Simulation summary

When LiAgC2N2 [R-3m, no. 166] is calculated with r²SCAN, the electron band mass is 0.49 m₀.
When BaCrPO6 [P312, no. 149] (in the BaMoPO6 lattice) is calculated with GGA-PBEsol, the K0 is 86 GPa.
We ran r²SCAN on YbPt [Pm-3m, no. 221] (remark: doubtful) and found that its lattice parameter a is 3.440 Å and its mean nearest-neighbour distance is 2.979 Å.
When Cu4NiCd [P4/mmm] (on the lattice of Pt4NiCd) is calculated with LDA, the electronic DOS in a window of about ±0.2 eV centered on the Fermi energy is 0.443 states/eV per atom.
When TiMoCo6 [P-6m2, no. 187] (-3% (0001) biaxial strain) is calculated with EAM (force field), the strain energy Es is 23.61 meV per atom and the average in-plane normal stress (+ tensile, − compressive) is -11.00 GPa.
We ran HSE on Cd3Zn3S2Se4 [Pm, no. 6] (+1.6% (001) biaxial strain) and found that its computed minimum direct band gap is 1.778 eV.
When Sr3Sb2O8 [R-3m, no. 166] (-2% (0001) biaxial strain) is calculated with GGA-PBEsol, the strain energy Es is 5.086 meV per atom and the average in-plane normal stress (+ tensile, − compressive) is -2.483 GPa.
We ran GGA-PBEsol on KClF6 [R-3m, no. 166] (-0.8% (11-20) biaxial strain) and found that its strain energy Es is 0.448 meV per atom and its average in-plane normal stress (+ tensile, − compressive) is -0.264 GPa.
We ran r2SCAN+D3(BJ) on SiCl2F3I [Cmce, no. 64] (at a pressure of 1 GPa) and found that its directionally averaged hole effective mass (harmonic mean) is 1.233 m₀.
We ran HSE on stannite Cu2ZnGeSe4 (uniaxially strained by +2% along [110]) and found that its computed band gap is 0.8 eV. Experiment gives unstrained Cu2ZnGeSe4 (phase not stated) a band gap of 1.57 eV (300 K, direct, average or recommended value).
We ran PBEsol+DMFT on Rh2O3(II)-type Fe2O3 (uniaxially strained by +1% along [100]) and found that its long-time d-shell moment in the paramagnet (maximum over sites) is 4.721 μ_B and its largest unscreened (instantaneous) d-shell local moment is 4.746 μ_B.
When TiSe [Pnma, no. 62] (uniaxially strained by -0.8% along [001]) is calculated with r²SCAN, the electronic DOS in a window of about ±0.2 eV centered on the Fermi energy is 0.518 states/eV per atom, the strain energy Es is 0.542 meV per atom and the σ_uniaxial (tensile > 0) is -1.077 GPa.
When Cu2CdGeS4 [Fmm2, no. 42] is calculated with GGA-PBEsol, the atomic volume is 19 Å³ per atom. Experimentally, Cu2CdGeS4 (Pmn21) has a volume of 19.85 Å³/atom (diffraction).
We ran r²SCAN on LiTiPb2O6 [R3, no. 146] (uniaxially strained by +1.5% along [1-100]) and found that its mean ε_trans is -0.447 %.
When PtAl4Ga [P4/mmm, no. 123] is calculated with PET-OMat-S (machine-learned potential), the lowest zone-centre optic mode frequency (negative when imaginary) is 101.4 cm⁻¹.
When CsCoS2 [R3m] is calculated with RPA@PBEsol (remark: doubtful: it includes the strain energy of another functional's geometry), the ΔHf is -0.7 eV/atom.
We ran r2SCAN+D3(BJ) on C24H12Cl6 [P-1, no. 2] (remark: doubtful: the cell isn't fully relaxed) and found that its electron band mass is 2.35 m₀.
We ran r²SCAN on GeSe [P63/mmc] and found that its lattice parameter a is 3.894 Å, its c lattice constant is 6.927 Å, its ρ is 5.535 g/cm³, its mean nearest-neighbour distance is 2.838 Å, its minimum first-shell distance around Ge is 2.838 Å and its first-shell Ge bond distance (max.) is 2.838 Å. In the lab, GeSe (Pnma) shows a density of 5.6 g/cm³.
We ran SOGGA on ordered Ge0.8Sn0.2O [I4, no. 79] and found that its ΔHf is -1.0 eV/atom.
When Nd2MnReSn2 [P-4m2, no. 115] is calculated with PET-OMat-S (machine-learned potential), the K0 is 76 GPa.
We ran r²SCAN on MgPb2ZnTe4 [R3m] and found that its directionally averaged hole effective mass (harmonic mean) is 1.022 m₀.
When Ga2AlSb2P [Imm2, no. 44] is calculated with GGA-PBEsol (remark: without LO-TO splitting), the top zone-centre optical mode is 382 cm⁻¹.
We ran PET-OMAD-S (machine-learned potential) on TaW3Si8 [C2/m, no. 12] (+2.4% [001]/[010] shear strain) and found that its strain energy Es is 3.796 meV per atom and its τ is 3.683 GPa.
We ran LDA on CrV2WN4 [P-6m2] (+3% uniaxial strain along [0001]) and found that its electronic DOS in a window of about ±0.2 eV centered on the Fermi energy is 0.525 states/eV per atom, its strain energy Es is 19.64 meV per atom and its σ_uniaxial (tensile > 0) is 23.91 GPa.